Cd2MgSe3 (Cm, #8), As replacing Se (site 2 of 6), 1 in 12; PBEsol+D3 (remark: doubtful: it includes the strain energy of another functional's geometry); substitution energy: 2.21 eV
BaFeMnP2 (I-4m2, #119), S replacing P, 1 in 10; MACE-MPA-0 (machine-learned potential); substitution energy: -0.04 eV
V4Pt5Pd (P4/mmm); DFT-HSE06 (remark: doubtful: it includes the strain energy of another functional's geometry); E_f: -0.61 eV atom⁻¹
InNiGe (F-43m), (110) surface, 8.4 Å film; DFT-r2SCAN; mean NN distance: 2.501 Å; vertical distance between the film's topmost and bottommost nuclei: 6.806 Å; smallest interatomic separation: 2.409 Å
Y6NiI10 (P-1), Hf substituting for Y (site 1 of 3), 1 in 12; PET-OMat-S (machine-learned potential); substitution energy: 1.85 eV
AlCoNiPt (Cm, #8); DFT-PBEsol; DOS within ~0.4 eV of EF: 1.066 states/eV per atom; spin polarization ratio near the Fermi energy: -43.77 %; largest local spin magnetic moment μ_spin: 1.233 μB
Al2PtYZn (I4mm, #107), neutral Y vacancy defect, 25-atom cell, from the pure elements; DFT-HSE06 (remark: doubtful: it includes the strain energy of another functional's geometry); formation energy: 4.19 eV
ordered In0.625Ga0.375P (P1, #1); optB86b-vdW; calculated max. energy gap near EF: 0.755 eV; calculated energy separation between the highest filled and lowest empty states: 0.755 eV
IrScTi (P31m, #157), neutral Ir vacancy defect (9-fold site), 27-atom cell; rev-vdW-DF2; DOS within ~0.4 eV of EF: 1.119 states/eV per atom
GaHf5Sb3 (P6_3/mcm, #193), Sn replacing Sb, 1 in 12; optB88-vdW (remark: doubtful: it includes the strain energy of another functional's geometry); substitution energy: 0.00 eV
Fe4GaZn (C2/m, #12), (110) surface plane, 7.0 Å film; DFT-PBEsol; DOS within ~0.2 eV of EF: 0.714 states/eV per atom; spin polarization ratio near the Fermi energy: -24.19 %; largest local spin magnetic moment μ_spin: 2.323 μB
Mo6Nb2Ti (P-31m, #162); SevenNet-0 (machine-learned potential); c44: 35.16 GPa; largest normal-mode wavenumber at the simulation cell's Brillouin-zone center: 234.3 1/cm; Poisson's ratio (Voigt–Reuss–Hill average): 0.418; vL (polycrystal): 5.570 km/s; isotropic aggregate VS: 2.088 km/s; elastic-constant Debye temperature TD: 277.4 K
Ga4PtSr2Zn3 (P-4m2, #115), neutral Zn vacancy defect (4-fold site), 30-atom cell, from the pure elements; PET-OMat-S (machine-learned potential); formation energy: 0.43 eV
TiAuZn2 (F-43m), (110) surface, 8.8 Å film; DFT (LDA); DOS within ~0.2 eV of EF: 0.650 states/eV per atom
AuHfZn4 (P6/mmm, #191), neutral Au-on-Hf antisite, 36-atom cell, from the pure elements; DFT-HSE06 (remark: doubtful: it includes the strain energy of another functional's geometry); formation energy: 1.16 eV
Ni3Si2Sr (P6_3/mmc, #194), neutral Ni vacancy defect (7-fold site), 36-atom cell; DFT-HSE06; DOS within ~0.4 eV of EF: 0.328 states/eV per atom
VW3 (Fm-3m); DFT-r2SCAN; DOS within ~0.4 eV of EF: 0.431 states/eV per atom
GdAl2Si2 (P-3m1); EV93; net magnetic moment μ: 1.41 μB per atom
CuAlTe2 (I-42d), Cr substituting for Al, 1 in 8; MS0; calculated max. energy gap near EF: 1.132 eV; calculated energy separation between the highest filled and lowest empty states: 0.000 eV [experiment: undoped CuAlTe2 (I-42d): band gap 2.06 eV]
CrGeO4 (I4_1md, #109), (110) surface plane, 8.8 Å film; DFT-PBEsol; electron work function: 6.47 eV
CTi2V (P6_3/mmc, #194), (11-20) surface plane, 4.4 Å film; DFT-PBEsol; DOS within ~0.2 eV of EF: 0.860 states/eV per atom
half-Heusler GeIrTa; PET-MAD-S 1.6 (machine-learned potential); softest optical mode frequency at q = 0 (negative if unstable): 175.5 1/cm
CuNbRu2Ta2 (P4mm, #99); DFT-PBEsol; K0: 232 GPa
O6Pt2Sn, 2D sheet; DFT-r2SCAN; lattice parameter a: 3.143 Å; lattice constant b: 16.28 Å; separation of the outermost nuclei along the surface normal: 1.974 Å
ordered InP0.5As0.5 (P-6m2, #187), (11-20) surface plane, 7.7 Å film; DFT-PBEsol; surface energy γ: 0.50 J/m2
ordered Sr0.5Ca0.5Mg4Ge3 (I4/mmm, #139); HSE03; calculated energy band gap: 0.00 eV
Pt2S4Se2Sn (P3m1, #156), neutral S vacancy defect (site 2 of 4), 36-atom cell; r2SCANh; calculated max. energy gap near EF: 0.603 eV; calculated energy separation between the highest filled and lowest empty states: 0.603 eV
TaNbCrFe (P4mm); PET-OMat-S (machine-learned potential); K0: 199 GPa
Cd5Te6Zn (P31m, #157), (10-10) surface plane, 20.4 Å film; r2SCAN+rVV10; calculated min. direct gap: 1.576 eV
Ga5Ti3 (Pmmm, #47), W replacing Ti (next to 8 Ga and 4 Ti), 1 in 12; DFT-HSE06; substitution energy: 1.26 eV
SiV5 (Cmmm, #65), (010) surface plane, 12.2 Å film; DFT-HSE06; calculated energy band gap: 0.00 eV
AsIn3NSb (Imm2, #44), P replacing N, 1 in 5; DFT-PBEsol (remark: doubtful: it relaxed to a cell whose proportions differ from the given one's by over 8%); DOS within ~0.4 eV of EF: 0.216 states/eV per atom